Simulation summary

## BiSbF8 (P21/m), holes
r2SCAN + SOC results
remark: The holes are so heavy that they may hop rather than move in bands, which the calculation assumes
maximum PF/τ at 300 K: 9.2 ×10¹⁰ W/(m K² s)
maximum PF/τ at 600 K: 16 ×10¹⁰ W/(m K² s)
maximum PF/τ at 900 K: 19 ×10¹⁰ W/(m K² s)

## SnGaBaH (P3m1, #156)
HSE06 + SOC results
undoped Seebeck coefficient at 600 K: -18 μV K⁻¹
undoped Seebeck coefficient at 900 K: -77 μV K⁻¹

## SrAu2Ga2 (P4/nmm)
DFT-r2SCAN results
resistivity temperature coefficient α at 300 K: 0.34 % per K
electrical resistivity at 77 K: 6.3 μΩ-cm
resistivity of a 8 nm nanowire along the most favorable of the three axes at 300 K: 35 μΩ-cm
electronic mean free path λ at T = 300 K weighted by contribution to the current: 5.2 nm
τ_Drude (300 K): 6.2 fs
κel at 300 K from the Wiedemann–Franz relation: 25 W/mK

## Ta2Mn4O9 (P-3c1, #165)
r2SCAN+U results
phonon free energy Fph(50 K): 61 meV/atom
phonon free energy Fph(100 K): 60 meV/atom
phonon free energy Fph(200 K): 50 meV/atom
phonon free energy Fph(298 K): 32 meV/atom
phonon free energy Fph(600 K): -60 meV/atom
phonon free energy Fph(1000 K): -237 meV/atom

## two-layer pseudowollastonite (calcium metasilicate) (C2/c, #15), positive charge carriers (holes)
r2SCAN + SOC results
Seebeck coefficient α for a doping density of 1e+18/cm³ at 900 K: 814 μV K⁻¹
Seebeck coefficient α for a doping density of 1e+19/cm³ at 900 K: 616 μV K⁻¹
Seebeck coefficient α for a doping density of 1e+20/cm³ at 900 K: 418 μV K⁻¹
Seebeck coefficient α for a doping density of 1e+21/cm³ at 900 K: 220 μV K⁻¹

## RhLi4H4 (I4/m, #87)
DFT-r2SCAN results
EPC constant λ: 0.32
partial λ of the lowest three phonon branches relative to λ_tot: 22 %
critical temperature for superconductivity: 0.00 K
anisotropic Tc: 0.14 K
electronic specific heat coefficient γ including electron-phonon enhancement: 3.5 mJ/(K² mol of formula units)
density of states at the Fermi level for both spins: 0.13 per eV per atom

## Rh3Fe2CuS8 (R3m, #160)
DFT-r2SCAN results
root mean square atomic displacement (S, ∥ c, 298 K): 0.078 Å
√⟨u_⊥c²⟩ of S at 298 K: 0.077 Å

## Mg4BaSi3 (P4/mmm, #123), free carriers (electrons)
HSE06 + SOC results
Seebeck coefficient α for a doping density of 1e+18/cm³ at 300 K: 31 μV K⁻¹
Seebeck coefficient α for a doping density of 1e+19/cm³ at 300 K: 30 μV K⁻¹
Seebeck coefficient α for a doping density of 1e+20/cm³ at 300 K: 15 μV K⁻¹
Seebeck coefficient α for a doping density of 1e+21/cm³ at 300 K: -19 μV K⁻¹

## neighborite (sodium magnesium fluoride)
DFT-r2SCAN results
enthalpy of formation: -3.51 eV per atom
experiment: formation enthalpy = -1702 kJ/mol (powder, 298 K, precipitation calorimetry)

## C14H16N14Zn (C2/m, #12), free carriers (electrons)
r2SCAN + SOC results
maximum PF/τ at 300 K: 5.5 ×10¹⁰ W/(m K² s)
maximum PF/τ at 600 K: 9.2 ×10¹⁰ W/(m K² s)
maximum PF/τ at 900 K: 10 ×10¹⁰ W/(m K² s)

## BiMgBa2As (Cmc21, #36), T = 300 K
r2SCAN+rVV10 results
lattice thermal conductivity: 2.0 W/mK
lattice thermal conductivity κl in the absence of isotopic disorder: 2.0 W/mK
phonon thermal conductivity κph in grains of size 100 nm: 1.4 W/mK
lattice thermal diffusivity: 1.8 mm²/s
ρc_v: 1.12 MJ/(m³ K)
heat-capacity-weighted anharmonic linewidth (% of frequency): 1.4

## B6O (boron suboxide) (R-3m, #166), T = 600 K
DFT-r2SCAN results
lattice thermal conductivity (κl) along [100]: 84 W/mK
κL along b: 84 W/mK
lattice thermal conductivity along the c axis: 64 W/mK